DFT results

With rigid-ion Morse (force field), we obtain for rock-salt CaO (space group No. 225) (+2% (110) biaxial strain, out-of-plane dimension fixed) (remark: without LO-TO splitting) a maximum zone-center phonon frequency (no LO-TO splitting) of 366 1/cm. In experiments on unstrained CaO (Fm-3m), the highest zone-centre phonon is 295 cm⁻¹ (infrared dielectric response).

With r2SCAN+rVV10, we obtain for the calcium vanadium boride CaVB4 (space group No. 191) a density of states within about 0.2 eV of the Fermi energy of 0.390 states/eV per atom, a free-carrier plasma energy averaged over all directions of 4.150 eV, a free-carrier plasma energy in the ab plane of 4.631 eV, an ω_p ∥ c of 2.961 eV, an orientation-averaged ρλ product of 11.99 10⁻¹⁶ Ω m² and a resistivity–mean free path product in the basal plane of 10.07 10⁻¹⁶ Ω m².

With HSEsol, we obtain for intermetallic CaYIrRh3 (space group No. 160) (+1.2% shear, axes [0001] and [1-100]) a density of states within about 0.2 eV of the Fermi energy of 0.574 states/eV per atom, a strain energy E_s of 0.465 meV per atom and a σ_shear of 0.727 GPa.

With mBEEF, we obtain for intermetallic W3Rh2Pt (space group No. 156) a volume of 14.7 A^3/atom.